Computed values

Calculations on the (100) surface of GeSiO4 (space group P-421m) (8.7 Å film) with rigid-ion Morse (force field) yield a surface energy of 1.86 J/m2.
Calculations on the (010) facet of brookite titanium dioxide (space group Pbca) (9.3 Å film) with PBE yield a mean distance to the nearest neighbour of 1.851 Å, a distance between the film's outermost nuclei of 8.893 Å and a shortest distance between two atoms of 1.792 Å.
Calculations on the (100) facet of WGeSi (space group C2/m) (4.0 Å film) with PET-OMAD-S (machine-learned potential) yield a surface energy of 1.97 J/m2.
With HSE06, we obtain for the (11-20) facet of InScO3 (space group P3m1) (8.4 Å film) an ionization potential of 6.80 eV.
Calculations on a neutral Hf vacancy (site 1 of 2) in Hf3NbO8 (space group Pmm2) (24-atom cell, from the pure elements) with PBE (remark: doubtful: it includes the strain energy of another functional's geometry) yield a formation energy of 10.19 eV.
Calculations on MgPbSSe (space group R3m) with PET-OMat-S (machine-learned potential) yield a formation energy of -0.89 eV/atom.
Calculations on the (11-20) facet of AgCuCl2 (space group P3m1) (3.9 Å film) with PBE yield a calculated smallest direct gap of 1.424 eV.
With HSE06@PBE, we obtain for the (11-20) facet of ordered In0.5Ga0.5P (space group P3m1) (8.1 Å film) an electron affinity of 3.50 eV.
Calculations on a neutral V_Ge center (site 5 of 8) in ordered Sn0.1875Si0.3125Ge0.5 (space group P1) (32-atom cell, from the pure elements) with PET-OMat-S (machine-learned potential) yield a formation energy of 2.21 eV.
Calculations on the (110) surface of ScVMnCo (space group P4mm) (4.1 Å film) with AM05 (remark: doubtful) yield a work function of 3.02 eV.
With PET-OMat-S (machine-learned potential), we obtain for the (11-20) facet of CoAgCu2Al6 (space group P3m1) (4.1 Å film) a surface energy of 1.14 J/m2.
Calculations on a neutral V_O center (site 4 of 6) in ordered Ga2Sn0.5Si0.5O5 (space group Amm2) (48-atom cell, from the pure elements) with SevenNet-l3i5 (machine-learned potential) yield a formation energy of 4.46 eV.
With PBEsol, we obtain for HfTi2N3 (space group I4/mmm) a lattice constant a of 3.060 Å and a lattice constant c of 12.99 Å.
With PBE, we obtain for the (100) facet of Sr4PdPb (space group Pmn2_1) (8.0 Å film) a surface energy of 0.41 J/m2.
With PBEsol, we obtain for the (110) facet of TiNb (space group I4_1/amd) (6.8 Å film) a density of states within about 0.2 eV of the Fermi level of 1.576 states/eV per atom.
When GaN (P63mc) is measured, the ionisation energy is 7.5 eV (p-type; sum of electron affinity and band gap). Calculations on the (110) facet of zinc-blende gallium nitride (9.6 Å film) with PBE+D3(BJ) yield an ionization potential of 5.79 eV.
Calculations on the (11-20) facet of ZrSiC2 (space group R3m) (9.9 Å film) with PBEsol yield an ionization potential of 3.33 eV.
With PBEsol, we obtain for a neutral Sn_Ge center (next to 4 Si) in ordered Sn0.125Si0.375Ge0.5 (space group Pmm2) (32-atom cell, from the pure elements) a formation energy of 0.27 eV.
With r2SCAN, we obtain for a Ga_Si center (site 1 of 2) in ordered Ge0.25Si0.75O2 (space group C2) (1 in 6) a net spin moment of the cell of 1 μB and a largest spin moment on one atom of 0.168 μB.
Calculations on a neutral Ta_Nb center in TaNb2CN2 (space group Immm) (30-atom cell) with r2SCAN (remark: doubtful: the cells may differ in a second way, such as a distortion that only some of them made, so their differences needn't come from the stated change) yield a density of states within about 0.4 eV of the Fermi level of 0.353 states/eV per atom.
With SevenNet-0+D3(BJ) (machine-learned potential), we obtain for cristobalite-type BAsO4 (space group I-4) a formation energy of -1.72 eV/atom.
Calculations on SnSi (space group F-43m) with GFN1-xTB (tight binding) yield a bulk modulus of 64 GPa.
With HSE06@PBE, we obtain for the (11-20) facet of SnGe2SeTe2 (space group P3m1) (4.2 Å film) an ionization potential of 5.04 eV.
Calculations on ordered Mg0.75Zn0.25F2 (space group Immm) with PBEsol yield an electron effective mass of 0.52 m_e.
Calculations on ScCu2InO4 (space group P-3m1) with PBEsol yield a lattice constant a of 3.256 Å and a lattice constant c of 11.44 Å.
With HSE06@PBE, we obtain for a neutral Ga-on-Al antisite (site 2 of 4) in GaAlN2 (space group Pm) (32-atom cell) a calculated gap between filled and empty levels of 4.207 eV.
Calculations on ordered Sn0.5Ge0.5 (space group P6_3mc) with r2SCAN yield a lattice constant a of 4.322 Å and a lattice constant c of 7.117 Å.
Calculations on Mg2SnS3 (space group Immm) with PBEsol yield a hole mass (harmonic mean over directions) of 0.225 m_e, a shear modulus (Hill average) of 37.93 GPa, a Young's modulus (Hill average) of 96.32 GPa, a Poisson's ratio (Hill average) of 0.270 and a longitudinal speed of sound in a polycrystal of 5.720 km/s.
Calculations on a (110) film of Li (about 11 Å thick, with Mg for the outermost Li) with r2SCAN yield a work function of 3.60 eV.
Experiment gives HfSe2 (P-3m1) a = 3.742, c = 6.153 Å (powder X-ray diffraction) and a density of 7.46 g/cm³. Calculations on 1T-HfSe2 (space group P-3m1) with PBE+D3(BJ) yield a lattice constant a of 3.713 Å, a lattice constant c of 6.081 Å, a density of 7.694 g/cm³, a mean distance to the nearest neighbour of 2.666 Å and a mean spacing of the layers of 6.081 Å.
Calculations on P substituting for Se in a sheet of ZrSe2 (7.14% P) with PBEsol yield a height between the outermost atoms of 3.216 Å, a mean distance from the doped site to its 3 nearest neighbours of 2.529 Å and a change in area per atom of -1.743 %.
Calculations on ordered MgSn0.5Ge0.5O3 (space group R3) with HSEsol yield a calculated widest gap near the Fermi level of 4.551 eV and a calculated gap between filled and empty levels of 4.551 eV.